First-principles data

| Crystal | Symmetry | Case | Theory | Remark | Vacuum work function [eV] | expt. |
|---|---|---|---|---|---|---|
| cubic PdAl$_{2}$(311) | Fm$\bar{3}$m | 3.6 Å thin film | r2SCAN meta-GGA | - | 4.23 | - |
| monoclinic MoReS$_{2}$Se$_{2}$ | Cm | 2D form, 1 layer thick | PBE+D3(BJ) | doubtful | 4.09 | - |
| MoP | P-6m2 | (11-20) surface, 6.4 Å film | WC | - | 4.60 | - |
| orthorhombic TaVN$_{2}$(100) | Imm2 | 7.1 Å thin film | r2SCAN meta-GGA | - | 4.42 | - |
| gamma′-TaCo$_{3}$(111) | - | 10.4 Å thin film | DFT (PBE) | - | 4.90 | - |
| tetragonal PtNiAl$_{2}$(110) | P4/mmm | 6.3 Å thin film | DFT (PBEsol) | - | 4.80 | - |
| monoclinic ZrTiSi$_{2}$(100) | P2$_{1}$/m | 10.3 Å thin film | r2SCAN meta-GGA | - | 3.56 | - |
| tetragonal AuInSn(110) | I4mm | 7.0 Å thin film | DFT (PBE) | - | 4.20 | - |
| orthorhombic TaNb$_{2}$CN$_{2}$(010) | Imm2 | 8.8 Å thin film | DFT (PBEsol) | - | 3.06 | - |
| orthorhombic W$_{3}$MoSi$_{8}$(010) | Cmmm | 11.8 Å thin film | vdW-DF-cx | - | 4.48 | - |
| fluorite-type Al2Cu | Fm-3m | (110) surface, 4.1 Å film | DFT (PBEsol) | - | 4.48 | - |
| monoclinic AlCu(010) | P2$_{1}$/m | 8.1 Å thin film | DFT (PBEsol) | - | 4.25 | - |
| hexagonal CoAgCu$_{2}$(11$\bar{2}$0) | P$\bar{6}$m2 | 7.8 Å thin film | vdW-DF-C09 | - | 4.29 | - |
| TiAu2 | I4/mmm | (001) surface, 4.2 Å film | DFT (PBE) | doubtful | 4.61 | - |
| monoclinic NbWS$_{4}$ | Pm | 2D form, 2-layer slab | LDA+SOC | - | 6.18 | - |
| α-Ti | P63/mmc | (11-20) surface, 7.3 Å film | DFT (PBEsol) | - | 2.62 | Ti (P63/mmc): work function = 4.1 eV (photoelectric) |
| TaC | - | (110) film, about 8 Å thick, with Zr for the outermost Ta | PW91 | - | 3.19 | - |
| HfTi$_{3}$ | - | thin (0001)-oriented layer, around 9 angstroms thick, outermost hafnium swapped out for indium | DFT-LDA | doubtful | 4.51 | - |
| awaruite (Ni$_{3}$Fe) | - | (111) facet, 8.2 Å thin film | DFT (PBE) | - | 5.01 | - |
| CaZn2Ge2 | P4/nmm | (100) surface, 6.3 Å film | DFT-LDA | - | 4.40 | - |
| tungsten(IV) selenide | - | niobium dopant on a tungsten site ($\mathrm{Nb_{W}}$) in a sheet, dopant: Nb, 25% | revPBE | - | 5.18 | - |
| nickel monohydride | - | thin (001)-oriented layer, around 11 angstroms thick, outermost nickel swapped out for lithium | DFT (PBEsol) | - | 3.08 | - |
| cubic PdAl(001) | P2$_{1}$3 | 9.8 Å thin film | DFT (PBE) | - | 4.35 | - |
| CSi2 | Imma | (110) surface, 11.3 Å film | r2SCAN meta-GGA | - | 4.77 | - |
| tetragonal CaMnZn$_{2}$(100) | P4/nmm | 8.1 Å thin film | DFT-LDA | - | 1.88 | - |
| alpha-dirhodium trioxide(0001) | - | 4.7 Å thin film | r2SCAN+D3(BJ) | - | 5.17 | - |
| CoF2 | P42/mnm | (100) surface, 11.5 Å film | DFT (PBEsol) | - | 5.66 | - |
| NaCl-type hafnium(IV) carbide(001) | - | 13.8 Å thin film | DFT (PBE) | - | 4.02 | HfC (Fm-3m): work function = 4.63 eV |
| rhombohedral gallium monophosphide(0001) | R$\bar{3}$m | 19.3 Å thin film | rSCAN | - | 4.82 | GaP (F-43m): work function = 4.8 eV |
| Y4AgHg2In | R-3m | (11-20) surface, 12.9 Å film | r2SCAN+rVV10 | - | 3.75 | - |
| tetragonal TiNbN$_{2}$(001) | I4$_{1}$/amd | 8.6 Å thin film | r2SCAN meta-GGA | - | 2.79 | - |
| orthorhombic FeCoNi(100) | Imm2 | 3.7 Å thin film | RPBE | - | 3.79 | - |